Within DFT (r2SCAN), Ru3PtAl4 in Pmmm is found to have a formation enthalpy of -0.88 eV atom⁻¹. Co3FeMn2Si2 in R3m, #160 was studied in DFT (r2SCAN), where its volume equals 11.0 Å^3/atom. Within DFT (r2SCAN), the Nb5S2Se2(100) surface in P42/n, #86 is found to have an electron work function of 3.90 eV. Within G0W0 with spin-orbit coupling, AsS3 in P4132 is found to have a calculated band gap of 4.20 eV. Within r2SCAN+rVV10, at 300 K with vibrations, Be2Rb2Te4Zn in Ibam, #72 is found to have a V(300 K) from r2SCAN with phonon contributions of 30.44 Å^3/atom. Within DFT (r2SCAN), the neutral point defect V_S in Ba7Na2S7Si2 in P31m, #157 (S-rich) is found to have a defect formation enthalpy ΔHf of 4.45 eV. Ce2O8Sr5 in Cmcm, #63 was studied in DFT (r2SCAN), where its bulk modulus B equals 96 GPa. CsCl-type AlIr was studied in DFT (r2SCAN), where its minimum anti-site pair energy equals 4.10 eV. Within DFT (r2SCAN), BeP6Zn2 in Pna21, #33 is found to have a formation enthalpy of -0.33 eV atom⁻¹. Within hybrid DFT (HSE06), Li3B13N14 in Pm is found to have a calculated band gap of 1.30 eV. Within DFT (r2SCAN), AlC2Lu2Ta in P63/mmc, #194 is found to have a shear elastic modulus of 90 GPa and an E of 219 GPa. Within DFT (r2SCAN), Sr7PbO8 in Fm-3m is found to have a volume of 17.2 Å^3/atom. Within DFT (r2SCAN), Na7O6P in Pna21, #33 is found to have a volume of 13.5 Å^3/atom. Within a fit to the RPA's screening (on r2SCAN's bands), SiTe2 in P21/c, #14 is found to have an inverse range of the dielectric screening of 1.12 Å⁻¹. HfN12Y10 in I4mm, #107 was studied in DFT (r2SCAN), where its volume equals 14.1 Å^3/atom. Within DFT (r2SCAN), Al7O48TlW12 in P1, #1 is found to have a magnetic moment per atom of 0.00 Bohr magnetons per atom. Within DFT (r2SCAN), PbSc in I41/amd, #141 is found to have a volume of 24.2 Å^3/atom. Cu2WO4 in C2 was studied in DFT (r2SCAN), where its volume equals 12.6 Å^3/atom. When Cu2WO4 (P1) is measured, the volume is 12.58 Å³/atom (diffraction). Within DFT (r2SCAN), the Gd4Hf2NiO12(02-1) surface in P-1, #2 is found to have an E_ads of intact CH4 with the calculation's own functional of -0.19 eV. Hf2Li7N6Sc in P-31m, #162 was studied in DFT (r2SCAN), where its volume equals 9.3 Å^3/atom. Al4Cr3Te10 in R3m, #160 was studied in r2SCAN+rVV10, where its exfoliation energy equals 15.1 meV/Å^2. Within r2SCAN+rVV10, GeO6PbTi in P21/c, #14 is found to have a magnetic moment per atom of 0.00 Bohr magnetons per atom. Cu7GaAl6O14 in P63/m was studied in DFT (r2SCAN), where its shear elastic modulus equals 85 GPa and its E equals 221 GPa. the InNSc2(10-10) surface in P63/mmc, #194 was studied in DFT (r2SCAN), where its surface energy σ equals 1.21 J m⁻². Within DD-r2SCANH with spin-orbit coupling, CdO4Zn3 in Pmn21, #31 is found to have an energy by which the lowest direct gap exceeds the band gap with the DD-r2SCANH functional of 0.00 eV. Within r2SCAN+U, As16Ba7Fe8NiO44 in Pm, #6 is found to have a bulk modulus B of 65 GPa. Within DFT (r2SCAN), CuGaNiZn in F-43m, #216 is found to have a shear elastic modulus of 45 GPa and an E of 123 GPa. Within DFT (r2SCAN), BaBi2Ca5O6SiSr in Amm2, #38 is found to have a shear elastic modulus of 35 GPa and an E of 86 GPa. Within DFT (r2SCAN), the (201) surface of Ta3GaGe4As in C2 is found to have a surface energy σ of 1.28 J m⁻². Within PBE0, Ba23CuO30Sr6 in P1, #1 is found to have a ΔE vs. competing phases of 36 meV/atom. Sr4Bi2Se in I-42d was studied in DFT (r2SCAN), where its electronic contribution to the dielectric constant from r2SCAN equals 8.28. Within DFT (r2SCAN), MoO3 in P212121, #19 is found to have a formation enthalpy of -2.06 eV atom⁻¹. Experiment gives MoO3 (molybdite, Pnma) a formation enthalpy of -745.2 kJ/mol, or -1.931 eV/atom (298 K).